* Ba2MnTeO6 (Fm-3m), biaxial ε∥ = +1.5%, (001) plane: PBE0 (remark: not the ground state; without LO-TO splitting) highest phonon wavenumber at q = 0 (without LO–TO splitting) 712 cm⁻¹
* MoRu4Co intermetallic (R3): r²SCAN (remark: without LO-TO splitting) highest phonon wavenumber at q = 0 (without LO–TO splitting) 243 cm⁻¹
* CsAuHgTe2 (Cmme): r²SCAN (remark: without LO-TO splitting) highest phonon wavenumber at q = 0 (without LO–TO splitting) 193 cm⁻¹
* Mg2Sn3 intermetallic (R-3m): PET-OMat-S (machine-learned potential) (remark: without LO-TO splitting) highest phonon wavenumber at q = 0 (without LO–TO splitting) 235 cm⁻¹
* lanthanum cadmium mercury silicide LaCd2HgSi (I4mm): r²SCAN (remark: without LO-TO splitting) highest phonon wavenumber at q = 0 (without LO–TO splitting) 299 cm⁻¹
* BeAg2GeTe3Se (P1): r²SCAN (remark: without LO-TO splitting) highest phonon wavenumber at q = 0 (without LO–TO splitting) 458 cm⁻¹
* CuAu-ordered CuInS2 (P-4m2), +2% biaxial strain in the (100) plane: BEEF-vdW (remark: without LO-TO splitting) highest phonon wavenumber at q = 0 (without LO–TO splitting) 271 cm⁻¹; vs experimental value: unstrained CuInS2 (I-42d): highest zone-centre phonon = 328 cm⁻¹ (infrared spectroscopy)
* In2BiSbO8 (Immm): GGA-PBEsol (remark: without LO-TO splitting) highest phonon wavenumber at q = 0 (without LO–TO splitting) 697 cm⁻¹
* trigold nitride (Au3N) (Pm-3m): MACE-MPA-0 (machine-learned potential) (remark: without LO-TO splitting) highest phonon wavenumber at q = 0 (without LO–TO splitting) 273 cm⁻¹
* barium silver germanide BaAg3Ge (I4mm): PET-OMAD-S (machine-learned potential) (remark: without LO-TO splitting) highest phonon wavenumber at q = 0 (without LO–TO splitting) 189 cm⁻¹
* HfSiP2 (Pm): HSE06 (remark: without LO-TO splitting) highest phonon wavenumber at q = 0 (without LO–TO splitting) 524 cm⁻¹
* MoS3 (Imma): HSE06 (remark: without LO-TO splitting) highest phonon wavenumber at q = 0 (without LO–TO splitting) 473 cm⁻¹